Calculations on FeSiAs in F-43m, #216 with GGA-PBE yield an atomic volume of 14.6 Å^3/atom.

With revTPSS, we obtain for AuBiF4 in Cmmm, #65 (remark: doubtful) a reciprocal of the direction-averaged inverse hole effective mass of 2.579 m₀.

Calculations on ScInAlN3 in C2/m, #12 ((100)-plane biaxial strain: -1.2%) with LDA yield a longest center-to-vertex distance in the N coordination polyhedron of 2.399 angstrom and a strain perpendicular to the (100) plane of 1.060 %.

With PET-OMAD-S (machine-learned potential), we obtain for BaHfH6 in C2/m, #12 an atomic volume of 9.4 Å^3/atom.

Calculations on SrAg2Si2 in I4/mmm, #139 ((001)-plane biaxial strain: +2%) with r²SCAN yield a density of states within about 0.2 eV of the Fermi energy of 0.306 states/eV per atom and an avg. in-plane stress (+ = tension) of 2.216 GPa.

Calculations on ZnSe ((111)-plane biaxial strain: +2%) with GW (G0W0 from PBE) yield a calculated direct band gap of 1.843 eV. As measured, unstrained ZnSe (F-43m) has a band gap of 2.67 eV (300 K, direct).

With GGA-PBEsol, we obtain for CsBiF4 in R-3m (at 3 GPa) a reciprocal of the direction-averaged inverse hole effective mass of 1.703 m₀.

Calculations on TiGeO4 in Cmmm (+0.5% biaxial strain in the (010) plane) with GGA-PBEsol yield an E_strained − E_unstrained of 0.857 meV per atom and an avg. in-plane stress (+ = tension) of 3.216 GPa.

With PBE+U, we obtain for Eu4SrO5 in I4/m an atomic volume of 17.4 Å^3/atom.

With TPSS, we obtain for TiNbGe2Si2 in F222, #22 a density of states within about 0.2 eV of the Fermi energy of 0.282 states/eV per atom.

Calculations on NbMoAs4 in Cm, #8 with PET-MAD-S 1.6 (machine-learned potential) (remark: without LO-TO splitting) yield a highest phonon wavenumber at q = 0 (without LO–TO splitting) of 279 cm^-1.

Calculations on ordered CdSi0.75Ge0.25N2 in P1, #1 with GGA-PBEsol yield an atomic volume of 12.1 Å^3/atom.

With GGA-PBEsol, we obtain for GeSiAs2O in Cc, #9 ((100)-plane biaxial strain: -1.2%) a longest center-to-vertex distance in the As coordination polyhedron of 2.464 angstrom and a strain perpendicular to the (100) plane of 0.281 %.

With GGA-PBEsol, we obtain for wurtzite AlN in P63mc (+2% uniaxial strain along [0001], other dimensions held) (remark: without LO-TO splitting) a highest phonon wavenumber at q = 0 (without LO–TO splitting) of 696 cm^-1. In the lab, AlN (F-43m) shows a highest zone-centre phonon of 646 cm⁻¹ (film, infrared spectroscopic ellipsometry).

With PET-OMAD-S (machine-learned potential), we obtain for beta1-NiZn an atomic volume of 11.5 Å^3/atom. In experiments on it, the volume is 12.19 Å³/atom (diffraction).

Calculations on AlB3N4 in Imm2 (at 4 GPa) with PBE+D3 (remark: doubtful) yield a reciprocal of the direction-averaged inverse hole effective mass of 1.121 m₀.